Simulation summary

Al₇Cu₁₂Ga₅S₂₄ (No. 1); r²SCAN; volume: 18.5 Å³/atom
BaCrO₆SrTa (No. 216); r2SCAN+rVV10; volume: 12.6 Å³/atom
Rh2S3 (Pbcn); r2SCAN+rVV10; volume: 15.6 Å³/atom; vs lab value: volume 15.54 Å³/atom (diffraction)
As₂CaO₆ (No. 162); r2SCAN+rVV10; volume: 11.4 Å³/atom
PdTi2O6 (P42/mnm); r²SCAN; volume: 10.5 Å³/atom
Li₅Mo₇N₁₂ (No. 12); r²SCAN; volume: 9.5 Å³/atom
C₃N₃Ta₅ (No. 12); GGA-PBEsol; volume: 11.4 Å³/atom
BrF₁₅Pd₇Zn (No. 1); r2SCAN0; volume: 12.8 Å³/atom
O₉Sc₄Sr₃ (No. 146); HSE; volume: 13.7 Å³/atom
Mo₂Nb₂O₁₁ (No. 44); r2SCAN+rVV10; volume: 13.1 Å³/atom
BLaLiPd₆ (No. 129); r²SCAN; volume: 15.6 Å³/atom
Au₄RbY₂ (No. 139); r²SCAN; volume: 25.2 Å³/atom